First-principles data

We ran GW (G₀W₀@r2SCAN) on Li7TaO6 (R3) and found that its theoretical smallest valence-to-conduction band gap at the same k-point is 7.284 eV.

We ran r²SCAN on Pb4SnS2Te3 (I4mm) ((001) in-plane biaxial strain of +0.8%) and found that its theoretical smallest valence-to-conduction band gap at the same k-point is 0.313 eV.

When C9H6FNO3Se (P-1) (on the lattice of C9H6FNO3S) is calculated with HSE12s, the theoretical smallest valence-to-conduction band gap at the same k-point is 3.898 eV.

When C8H6N2S6 (P2_1/c) is calculated with HSE06+D3, the theoretical smallest valence-to-conduction band gap at the same k-point is 1.469 eV.

We ran HSE06+D3 on Sr2SI2 (R-3m) and found that its theoretical smallest valence-to-conduction band gap at the same k-point is 4.475 eV, its Hill-averaged shear modulus GH is 8.44 GPa, its VRH-averaged elastic modulus E is 21.29 GPa, its c11 is 42.55 GPa, its c12 is 10.73 GPa and its c13 is 6.36 GPa.

We ran GW (G₀W₀@r2SCAN) on Cd6S2SeTe3 (Cm) ((001) in-plane biaxial strain of +1%) and found that its theoretical smallest valence-to-conduction band gap at the same k-point is 1.300 eV.

We ran rMGGAC on GeC2O4 (C2/c) and found that its theoretical smallest valence-to-conduction band gap at the same k-point is 3.100 eV.

We ran TM on Mg4Nb2S9 (P63/m) and found that its theoretical smallest valence-to-conduction band gap at the same k-point is 1.665 eV.

When the cesium cadmium arsenide Cs4CdAs2 (R-3m) is calculated with vdW-DF3-opt2, the theoretical smallest valence-to-conduction band gap at the same k-point is 0.759 eV.

We ran GGA-PBEsol on the potassium palladium silver oxide K5PdAgO2 (P4/mmm) (remark: doubtful: the gap is so narrow that the bands may be crossed or inverted) and found that its theoretical smallest valence-to-conduction band gap at the same k-point is 0.100 eV.

When LaBiIn2O6 (Pmn21) (+1% biaxial strain in the (010) plane) is calculated with PBEsol+D3, the theoretical smallest valence-to-conduction band gap at the same k-point is 2.728 eV.

When HfSnO4 (Pmn21) (+2% uniaxial strain along [001]) is calculated with HSE06@PBE, the theoretical smallest valence-to-conduction band gap at the same k-point is 4.082 eV.

When C6H16O14 (P-1) (at 1 GPa) is calculated with GW (G₀W₀@HSE06), the theoretical smallest valence-to-conduction band gap at the same k-point is 8.911 eV.

When beta-zirconium nitride bromide is calculated with rev-vdW-DF2, the theoretical smallest valence-to-conduction band gap at the same k-point is 2.023 eV.

We ran DD-RSH-CAM on lithium orthotantalate (I-43m) and found that its theoretical smallest valence-to-conduction band gap at the same k-point is 7.912 eV. In the lab, Li3TaO4 (alloy, Fm-3m) shows a smallest direct gap of 4.95 eV (diffuse reflectance).

We ran GW (G₀W₀@PBE) on In4Se3S (P3m1) and found that its theoretical smallest valence-to-conduction band gap at the same k-point is 1.073 eV.

We ran r2SCAN0 on carbon dioxide (Pbcn) and found that its theoretical smallest valence-to-conduction band gap at the same k-point is 9.469 eV.

When the barium strontium zinc oxide BaSr2Zn3O6 (C2) is calculated with HSE, the theoretical smallest valence-to-conduction band gap at the same k-point is 3.821 eV and the reciprocal of the direction-averaged inverse hole effective mass is 1.897 mₑ.

We ran HSE on chalcopyrite cadmium germanium phosphide (I-42d) ((001) in-plane biaxial strain of +1.5%) and found that its theoretical smallest valence-to-conduction band gap at the same k-point is 1.588 eV, its elastic strain energy is 3.017 meV/atom and its mean in-plane normal stress in the tension-positive convention is 1.457 GPa. Experimentally, CdGeP2 (chalcopyrite, I-42d) has a band gap of 1.72 eV (300 K, direct, undoped).

When Ca2TeSe (P4/mmm) is calculated with evGW0@r2SCAN, the theoretical smallest valence-to-conduction band gap at the same k-point is 1.638 eV.

We ran HSE on SnSi5N8 (Pm) (+2.25% shear, axes [010] and [001]) and found that its theoretical smallest valence-to-conduction band gap at the same k-point is 4.819 eV, its median optical excitation energy is 11.13 eV, its elastic strain energy is 1.641 meV/atom and its shear stress is 2.069 GPa.

When C16H11ClO (P1) is calculated with LDA, the theoretical smallest valence-to-conduction band gap at the same k-point is 2.114 eV.

When the barium strontium magnesium oxide BaSr2Mg3O6 (C2) (+1.5% shear, axes [100] and [010]) is calculated with EV93, the theoretical smallest valence-to-conduction band gap at the same k-point is 3.954 eV.

When the strontium copper bismuth antimonide Sr2Cu2BiSb (P-4m2) is calculated with r²SCAN (remark: doubtful: the gap is so narrow that the bands may be crossed or inverted), the theoretical smallest valence-to-conduction band gap at the same k-point is 0.107 eV.

We ran HSE on Ca2SrUO6 (R-3) and found that its theoretical smallest valence-to-conduction band gap at the same k-point is 4.210 eV.

When the strontium lutetium bismuth oxide Sr2LuBiO6 (C2/m) ((010) in-plane biaxial strain of +1.6%) is calculated with RS-DDH, the theoretical smallest valence-to-conduction band gap at the same k-point is 4.156 eV.

When Ga8P4As3Sb (P3m1) (+2% strain applied along the [11-20] axis) is calculated with HSE, the theoretical smallest valence-to-conduction band gap at the same k-point is 0.188 eV.

We ran LAK on the cesium sodium telluride Cs3NaTe4 (Immm) and found that its theoretical smallest valence-to-conduction band gap at the same k-point is 1.191 eV.

We ran HSE06+D3(BJ) on C2H12Ga2N2 (P2_1/c) (at 8 gigapascals) and found that its theoretical smallest valence-to-conduction band gap at the same k-point is 5.597 eV and its reciprocal of the direction-averaged inverse hole effective mass is 1.296 mₑ.

When GaVO4 (Pnc2) is calculated with GGA-PBEsol, the theoretical smallest valence-to-conduction band gap at the same k-point is 2.081 eV.

When the niobium vanadium oxide NbV3O10 (P1) (at 6 gigapascals) is calculated with HSE, the theoretical smallest valence-to-conduction band gap at the same k-point is 2.979 eV.

We ran DD-r2SCANH on Ca3AsClBr2 (P4/mmm) and found that its theoretical smallest valence-to-conduction band gap at the same k-point is 3.215 eV.